At the LDA level, Sb [I41/amd] shows a volume per atom of 28.1 Å^3/atom. Experimentally, Sb (R-3m) has a volume of 30.21 Å³/atom (299 K, diffraction).
At the MACE-MPA-0 (machine-learned potential) level, wurtzite GaP [P63mc] shows a volume per atom of 21.0 Å^3/atom. As measured, GaP (F-43m) has a volume of 20.24 Å³/atom (diffraction).
At the PBEsol level, HfGe2 [Cmcm] shows a volume per atom of 17.5 Å^3/atom. Experiment gives HfGe2 (Cmcm) a volume of 18.03 Å³/atom (diffraction).
At the PBEsol level, InAg₂ [Cmcm, #63] shows a volume per atom of 18.3 Å^3/atom.